Within DFT (PBEsol), TiRuNiAl (F-43m) is found to have a near-Fermi-level density of states (DOS, window half-width ≈ 0.2 eV) of 0.732 states/eV per atom, an average v_F of 3.312 10⁵ m/s, a G_Hill of 62.26 GPa, a Young's modulus (Voigt–Reuss–Hill average) of 169.4 GPa, a second-order elastic constant C11 of 237.8 GPa and a second-order elastic constant C12 of 185.3 GPa.
Within SCAN, ScNbW4 (F-43m) is found to have a near-Fermi-level density of states (DOS, window half-width ≈ 0.2 eV) of 0.378 states/eV per atom.
IrRuGe (P-62m) was studied in DFT (PBEsol), where its near-Fermi-level density of states (DOS, window half-width ≈ 0.2 eV) equals 1.132 states/eV per atom.
Within r2SCAN+rVV10, L21 TaCo2Al (-2.25% (001) biaxial strain) is found to have a near-Fermi-level density of states (DOS, window half-width ≈ 0.2 eV) of 0.204 states/eV per atom, an average v_F of 4.741 10⁵ m/s, a DOS spin polarization near E_F of 100 %, a highest spin moment of any atom of 1.143 Bohr magnetons, a strain energy E_s of 14.44 meV atom⁻¹ and an average in-plane normal stress (+ tensile, − compressive) of -8.029 GPa. In experiments on unstrained TaCo2Al (Fm-3m), the ordered moment is 0.75 μB (for Co).
Within TM, Fe5Al4Si (P4/mmm) (+1.5% (110) biaxial strain) is found to have a near-Fermi-level density of states (DOS, window half-width ≈ 0.2 eV) of 1.000 states/eV per atom, a DOS spin polarization near E_F of -69.80 % and a highest spin moment of any atom of 0.810 Bohr magnetons.
Within OFR2, Ti6AlSi (P-6m2) is found to have a near-Fermi-level density of states (DOS, window half-width ≈ 0.2 eV) of 0.715 states/eV per atom.
MgLa2 (P4/mmm) was studied in DFT (PBEsol), where its near-Fermi-level density of states (DOS, window half-width ≈ 0.2 eV) equals 1.227 states/eV per atom, its direction-averaged ω_p equals 3.449 eV, its Drude ħω_p (ab-plane component) equals 3.687 eV, its Drude plasma energy ħω_p along the c axis equals 2.916 eV, its ⟨ρλ⟩ (orientational average) equals 15.35 10⁻¹⁶ Ω m² and its product of resistivity and electron mean free path in the ab plane equals 13.12 10⁻¹⁶ Ω m².
V3Re (P4/mmm) was studied in DFT (PBEsol), where its near-Fermi-level density of states (DOS, window half-width ≈ 0.2 eV) equals 0.803 states/eV per atom and its average v_F equals 4.985 10⁵ m/s.
Ge7C3 (Imm2) was studied in DFT (r2SCAN), where its near-Fermi-level density of states (DOS, window half-width ≈ 0.2 eV) equals 0.086 states/eV per atom.
Ga2At3 (I41/amd) was studied in TPSS (remark: doubtful), where its near-Fermi-level density of states (DOS, window half-width ≈ 0.2 eV) equals 0.146 states/eV per atom.
Within HSEsol, Rh2PtNiAl4 (R-3m) is found to have a near-Fermi-level density of states (DOS, window half-width ≈ 0.2 eV) of 0.442 states/eV per atom.
Within TM, BaAu3Ga (I4mm) is found to have a near-Fermi-level density of states (DOS, window half-width ≈ 0.2 eV) of 0.481 states/eV per atom.
Within DFT (PBEsol), LiAg3 (Pm-3m) (remark: doubtful) is found to have a near-Fermi-level density of states (DOS, window half-width ≈ 0.2 eV) of 0.334 states/eV per atom and an average v_F of 9.343 10⁵ m/s.
Within MS1, MnSn (P213) is found to have a near-Fermi-level density of states (DOS, window half-width ≈ 0.2 eV) of 0.777 states/eV per atom, a DOS spin polarization near E_F of -43.25 % and a highest spin moment of any atom of 3.729 Bohr magnetons.
Within DFT (r2SCAN), MnFe2 (Cmcm) ((100) biaxial strain, ε_∥ = +2.4%, ε_⊥ = 0) is found to have a near-Fermi-level density of states (DOS, window half-width ≈ 0.2 eV) of 1.226 states/eV per atom, a strain energy E_s of 26.29 meV atom⁻¹ and an average in-plane normal stress (+ tensile, − compressive) of 16.34 GPa.
Y3Au2Ge (P4/mmm) was studied in BLYP, where its near-Fermi-level density of states (DOS, window half-width ≈ 0.2 eV) equals 0.790 states/eV per atom.
VRu3 (Pm-3m) was studied in DFT (r2SCAN), where its near-Fermi-level density of states (DOS, window half-width ≈ 0.2 eV) equals 1.111 states/eV per atom and its average v_F equals 4.623 10⁵ m/s.
Co5IrNi3 (P31m) was studied in hybrid DFT (HSE06) (remark: doubtful: the cell isn't fully relaxed), where its near-Fermi-level density of states (DOS, window half-width ≈ 0.2 eV) equals 0.303 states/eV per atom, its DOS spin polarization near E_F equals -15.95 % and its highest spin moment of any atom equals 2.198 Bohr magnetons.
Ta2MoIr (Fm-3m) was studied in mBEEF, where its near-Fermi-level density of states (DOS, window half-width ≈ 0.2 eV) equals 0.689 states/eV per atom and its average v_F equals 4.537 10⁵ m/s.
LaAuGe2 (R-3m) was studied in SG4, where its near-Fermi-level density of states (DOS, window half-width ≈ 0.2 eV) equals 0.251 states/eV per atom, its average v_F equals 5.509 10⁵ m/s, its ⟨ρλ⟩ (orientational average) equals 31.05 10⁻¹⁶ Ω m², its product of resistivity and electron mean free path in the ab plane equals 28.45 10⁻¹⁶ Ω m² and its ρλ figure of merit for c-axis transport equals 37.97 10⁻¹⁶ Ω m².
Within PBEsol+SOC, Mo2InGaO6 (Pm) is found to have a near-Fermi-level density of states (DOS, window half-width ≈ 0.2 eV) of 0.341 states/eV per atom, a highest spin moment of any atom of 1.839 Bohr magnetons and a highest atom-resolved orbital moment m_L in absolute value of 0.094 Bohr magnetons.
Within DFT-LDA, TiCu2Ir (Fm-3m) is found to have a near-Fermi-level density of states (DOS, window half-width ≈ 0.2 eV) of 1.397 states/eV per atom and an average v_F of 2.217 10⁵ m/s.
Y3Sc3RhSi2 (P-62m) was studied in HSE12, where its near-Fermi-level density of states (DOS, window half-width ≈ 0.2 eV) equals 0.667 states/eV per atom.
InAl3N3As (Pm) was studied in SCAN, where its near-Fermi-level density of states (DOS, window half-width ≈ 0.2 eV) equals 0.053 states/eV per atom.